cyclododecasulfur (S): theory against experiment

Density. Calculations give 2.09 g/cm³ with r2SCAN+rVV10, 2.04 g/cm³ with r2SCAN+D4, 2.13 g/cm³ with HSE06+D3 and 2.085 g/cm³ with r2SCAN+D3(BJ). In the lab it is 2.02 g/cm³ (cyclododecasulfur (S12), orthorhombic, single crystal, X-ray), 2.036 g/cm³ (S12 (orthorhombic)) and 2.04 g/cm³ (cyclododecasulfur (S12), orthorhombic, single crystal).

Volume. Calculations give 22.35 Å³/atom with PET-OMAD-S+D3(BJ) (machine-learned potential), 24.9 Å³/atom with HSE06+D3, 22.97 Å³/atom with DFT-LDA, 25.14 Å³/atom with PET-OMat-S+D3(BJ) (machine-learned potential), 25.5 Å³/atom with r2SCAN+rVV10, 25.54 Å³/atom with r2SCAN+D3(BJ), 26.07 Å³/atom with r2SCAN+D4 and 25.3 Å³/atom with rev-vdW-DF2. In the lab it is 26.05 Å³/atom (diffraction).